Li2MnCl4 (I-4) | r2SCAN | V/N: 23.5 Å³/atom
W2NbS4Te2 (P3m1) | rev-vdW-DF2 | V/N: 20.9 Å³/atom
Ba2AgAuIn (Imm2), -1.2% uniaxial strain along [010] | PBEsol | V/N: 29.6 Å³/atom
C4Cl3CoO4Si (R3) | HSE06+D3 | V/N: 20.0 Å³/atom
YRu2Cu3 (P6/mmm) | r2SCAN | V/N: 15.2 Å³/atom
As2SSe2 (C2/m), at 1 GPa | r²SCAN+D4 | V/N: 22.8 Å³/atom
Y3Pd3CdPb2 (Amm2) | PET-OMat-S (machine-learned potential) | V/N: 22.7 Å³/atom
V7Sn (I4/mmm) | HISS | V/N: 13.8 Å³/atom
Ni2Se (Cmcm) | r²SCAN+rVV10 | V/N: 15.2 Å³/atom
ScPt2Al (Fm-3m) | r²SCAN+SOC | V/N: 16.0 Å³/atom
ZrTe5 (Cmcm), uniaxial strain ∥ [001]: -0.75% | LDA | V/N: 31.9 Å³/atom
PdNi3S4 (P-43m) | PET-OMat-S (machine-learned potential) | V/N: 16.6 Å³/atom
Ca4Mn3Zn (Pmm2) | MACE-MPA-0 (machine-learned potential) | V/N: 26.0 Å³/atom
BaCu2P2 (I4/mmm) | PBEsol | V/N: 18.4 Å³/atom
In2Ga2AsSb3 (R-3m) | PET-OMAD-S (machine-learned potential) | V/N: 24.0 Å³/atom
PuSb (P4/mmm) | TM | V/N: 24.7 Å³/atom [observed: PuSb (Fm-3m): volume = 30.15 Å³/atom (diffraction)]
Sr3SnTe4 (Pmm2) | r2SCAN | V/N: 36.9 Å³/atom
Rb2SiH6 (Fm-3m) | BLYP | V/N: 16.3 Å³/atom
HfMoS2Te2 (P-6m2) | vdW-DF-cx | V/N: 21.9 Å³/atom
Fe3Ir5 (P2/m) | r2SCAN | V/N: 13.5 Å³/atom
CoFeBi2O8 (Cmmm), at 3 GPa | PBEsol (remark: doubtful) | V/N: 11.3 Å³/atom
Cr6InSi (Pm-3), (001) in-plane biaxial strain of +1% | PET-OMat-S (machine-learned potential) | V/N: 12.9 Å³/atom
Mg2Cd3Se4Te (Imm2) | MACE-MPA-0 (machine-learned potential) | V/N: 30.3 Å³/atom
LiLuS2 (R-3m), (0001) in-plane biaxial strain of -3% | TM | V/N: 17.9 Å³/atom
HfV2N (Cmc2_1) | PBEsol | V/N: 13.0 Å³/atom
Ta2Cr2AlC3 (P6_3/mmc), (0001) in-plane biaxial strain of -1% | PET-OMat-S (machine-learned potential) | V/N: 11.4 Å³/atom
Al2Te3 (Imm2) | MACE-MPA-0 (machine-learned potential) | V/N: 33.3 Å³/atom
ScPd2Ga4 (R-3m) | optPBE-vdW | V/N: 17.4 Å³/atom
Hf3Pt2NiAl3 (P-62m) | r2SCAN | V/N: 16.8 Å³/atom
D019 V3Sn (P6_3/mmc), (0001) in-plane biaxial strain of -0.5% | r2SCAN | V/N: 15.3 Å³/atom [observed: unstrained V3Sn (P63/mmc): volume = 15.99 Å³/atom (diffraction)]
Cd8Ge (I4/mmm) | r²SCAN+rVV10+SOC | V/N: 21.0 Å³/atom
SrMn2N3 (Cmcm), -2.25% biaxial strain in the (010) plane | PBEsol | V/N: 13.1 Å³/atom